We ran r²SCAN on CoAs2 (Fm-3m) and found that its max. atomic moment is 0.41 Bohr magnetons, its spontaneous magnetization is 0.08 T, its absolute spin polarisation at the Fermi level is 5 % and its energy advantage of parallel spin alignment over the best alternative arrangement is 6.5 meV per magnetic atom.
We ran r²SCAN on Gd14Cu13AuO42 (R-3) (remark: the magnetic order is undecided) and found that its max. atomic moment is 6.86 Bohr magnetons and its spontaneous magnetization is 0.00 T.
When GdRhTiO5 (Pbam) is calculated with r2SCAN+U (remark: the magnetic order is undecided), the max. atomic moment is 6.88 Bohr magnetons, the spontaneous magnetization is 0.00 T and the energy advantage of parallel spin alignment over the best alternative arrangement is -1 meV per magnetic atom.
We ran r2SCAN+U+rVV10 on Fe10O11 (C2) and found that its max. atomic moment is 3.63 Bohr magnetons, its spontaneous magnetization is 0.00 T and its energy advantage of parallel spin alignment over the best alternative arrangement is -89 meV per magnetic atom.
When CaHf6C5Bi2 (R-3m) is calculated with r²SCAN (remark: the magnetic order is undecided), the max. atomic moment is 0.37 Bohr magnetons, the spontaneous magnetization is 0.05 T, the absolute spin polarisation at the Fermi level is 6 % and the energy advantage of parallel spin alignment over the best alternative arrangement is -1 meV per magnetic atom.
When Cr3Ir2Au2 (P2/m) is calculated with r²SCAN, the max. atomic moment is 3.41 Bohr magnetons, the spontaneous magnetization is 0.00 T and the absolute spin polarisation at the Fermi level is 0.00 %.
When Zr4AgHg3 (I4/mmm) is calculated with r²SCAN (remark: the magnetic order is undecided), the max. atomic moment is 0.48 Bohr magnetons, the spontaneous magnetization is 0.00 T, the absolute spin polarisation at the Fermi level is 0.00 % and the energy advantage of parallel spin alignment over the best alternative arrangement is -4 meV per magnetic atom.
We ran r2SCAN+U on Ba3NiO4 (R-3) and found that its max. atomic moment is 1.47 Bohr magnetons, its spontaneous magnetization is 0.00 T and its energy advantage of parallel spin alignment over the best alternative arrangement is -1 meV per magnetic atom.
We ran r²SCAN on CaEu2Zn (P4/mmm) and found that its max. atomic moment is 6.95 Bohr magnetons, its spontaneous magnetization is 0.00 T, its absolute spin polarisation at the Fermi level is 0.00 % and its energy advantage of parallel spin alignment over the best alternative arrangement is -48 meV per magnetic atom.
When CaTi2O4 (Cmcm) is calculated with r2SCAN+U, the max. atomic moment is 0.64 Bohr magnetons, the spontaneous magnetization is 0.00 T and the energy advantage of parallel spin alignment over the best alternative arrangement is -112 meV per magnetic atom.
When TbCrSi (P-62m) is calculated with r²SCAN (remark: 4f moments left out), the max. atomic moment is 3.56 Bohr magnetons, the spontaneous magnetization is 0.00 T, the absolute spin polarisation at the Fermi level is 0.00 % and the energy advantage of parallel spin alignment over the best alternative arrangement is -272 meV per magnetic atom.
When Co3B (I4/mcm) is calculated with r²SCAN, the max. atomic moment is 1.78 Bohr magnetons, the spontaneous magnetization is 1.38 T, the absolute spin polarisation at the Fermi level is 49 % and the energy advantage of parallel spin alignment over the best alternative arrangement is 141 meV per magnetic atom. In the lab, Co3B (Pnma) shows an ordered moment of 1.116 μB (for Co, saturation magnetization) and a net moment of 0.825 μB/atom (at a low temperature, on a bulk sample).
When U4Tc7Ge6 (Im-3m) is calculated with r²SCAN, the max. atomic moment is 1.18 Bohr magnetons, the spontaneous magnetization is 0.11 T, the absolute spin polarisation at the Fermi level is 31 % and the energy advantage of parallel spin alignment over the best alternative arrangement is 18 meV per magnetic atom.
We ran r2SCAN+rVV10 on KSc8B12 (Pmma) and found that its max. atomic moment is 0.09 Bohr magnetons, its spontaneous magnetization is 0.00 T, its absolute spin polarisation at the Fermi level is 0.00 % and its energy advantage of parallel spin alignment over the best alternative arrangement is -10 meV per magnetic atom.
We ran r2SCAN+U on NaBa8Cu3(AsO4)7(SO4) (P1) (remark: the magnetic order is undecided) and found that its max. atomic moment is 0.71 Bohr magnetons, its spontaneous magnetization is 0.01 T and its energy advantage of parallel spin alignment over the best alternative arrangement is -6 meV per magnetic atom.
We ran r2SCAN+rVV10 on CsRb2Pd4Sn2 (Fmm2) (remark: the magnetic order is undecided) and found that its max. atomic moment is 0.06 Bohr magnetons, its spontaneous magnetization is 0.02 T and its absolute spin polarisation at the Fermi level is 1 %.
We ran r²SCAN on Ca11ZrC24 (P-1) and found that its max. atomic moment is 0.18 Bohr magnetons, its spontaneous magnetization is 0.00 T and its energy advantage of parallel spin alignment over the best alternative arrangement is -20 meV per magnetic atom.
We ran r2SCAN+rVV10 on CsNbHg6P13 (P-3) and found that its max. atomic moment is 1.65 Bohr magnetons, its spontaneous magnetization is 0.00 T and its energy advantage of parallel spin alignment over the best alternative arrangement is -150 meV per magnetic atom.
We ran r²SCAN on La2Sc2SnGeO (C2/m) and found that its max. atomic moment is 0.21 Bohr magnetons, its spontaneous magnetization is 0.13 T, its absolute spin polarisation at the Fermi level is 36 % and its energy advantage of parallel spin alignment over the best alternative arrangement is 7 meV per magnetic atom.
When LiCo3Al4 (Im-3m) is calculated with r²SCAN (remark: the magnetic order is undecided), the max. atomic moment is 0.77 Bohr magnetons, the spontaneous magnetization is 0.00 T, the absolute spin polarisation at the Fermi level is 0.00 % and the energy advantage of parallel spin alignment over the best alternative arrangement is -2 meV per magnetic atom.
We ran HSE06 on AgBi12Ga11O48 (Cmmm) (remark: the magnetic order is undecided) and found that its max. atomic moment is 0.86 Bohr magnetons and its spontaneous magnetization is 0.03 T.
When CuSi2O5 (P21/c) is calculated with r2SCAN+U+rVV10, the max. atomic moment is 0.73 Bohr magnetons, the spontaneous magnetization is 0.00 T and the energy advantage of parallel spin alignment over the best alternative arrangement is -11 meV per magnetic atom.
We ran r2SCAN+rVV10 on CrNbSe5 (P21/m) (remark: the magnetic order is undecided) and found that its max. atomic moment is 2.81 Bohr magnetons, its spontaneous magnetization is 0.22 T, its absolute spin polarisation at the Fermi level is 26 % and its energy advantage of parallel spin alignment over the best alternative arrangement is 1 meV per magnetic atom.
When LaFe9Si4 (I4/mcm) is calculated with r²SCAN, the max. atomic moment is 2.57 Bohr magnetons, the spontaneous magnetization is 1.33 T, the absolute spin polarisation at the Fermi level is 5 % and the energy advantage of parallel spin alignment over the best alternative arrangement is 6 meV per magnetic atom.
When Ba35GdSnGe15O4 (Pm) is calculated with r²SCAN (remark: the magnetic order is undecided), the max. atomic moment is 7.25 Bohr magnetons, the spontaneous magnetization is 0.05 T, the absolute spin polarisation at the Fermi level is 62 % and the energy advantage of parallel spin alignment over the best alternative arrangement is 0.0 meV per magnetic atom.
We ran r2SCAN+rVV10 on V7Te10 (C2/m) (remark: the magnetic order is undecided) and found that its max. atomic moment is 2.29 Bohr magnetons, its spontaneous magnetization is 0.42 T, its absolute spin polarisation at the Fermi level is 95 % and its energy advantage of parallel spin alignment over the best alternative arrangement is 1 meV per magnetic atom.
We ran r²SCAN on Sr3Rh2 (R-3) and found that its max. atomic moment is 0.14 Bohr magnetons, its spontaneous magnetization is 0.03 T, its absolute spin polarisation at the Fermi level is 24 % and its energy advantage of parallel spin alignment over the best alternative arrangement is 7 meV per magnetic atom.
When In4TiRu(BO3)6 (P-1) is calculated with r²SCAN, the max. atomic moment is 0.54 Bohr magnetons, the spontaneous magnetization is 0.00 T and the energy advantage of parallel spin alignment over the best alternative arrangement is -46.9 meV per magnetic atom.
We ran r²SCAN on Ac2ThV2N6 (I4/mmm) (remark: the magnetic order is undecided) and found that its max. atomic moment is 0.14 Bohr magnetons, its spontaneous magnetization is 0.00 T, its absolute spin polarisation at the Fermi level is 0.00 % and its energy advantage of parallel spin alignment over the best alternative arrangement is -2.8 meV per magnetic atom.
When FeZr4Ru3Te4 (Pm) is calculated with r2SCAN+rVV10, the max. atomic moment is 1.94 Bohr magnetons, the spontaneous magnetization is 0.00 T, the absolute spin polarisation at the Fermi level is 0.00 % and the energy advantage of parallel spin alignment over the best alternative arrangement is -69 meV per magnetic atom.
When MnAl7Nb8O31F (Cm) is calculated with r²SCAN (remark: the magnetic order is undecided), the max. atomic moment is 3.98 Bohr magnetons, the spontaneous magnetization is 0.10 T and the energy advantage of parallel spin alignment over the best alternative arrangement is 0.0 meV per magnetic atom.
When MnAu6Al2 (C2/m) is calculated with r²SCAN (remark: the magnetic order is undecided), the max. atomic moment is 4.19 Bohr magnetons, the spontaneous magnetization is 0.00 T, the absolute spin polarisation at the Fermi level is 0.00 % and the energy advantage of parallel spin alignment over the best alternative arrangement is -1 meV per magnetic atom.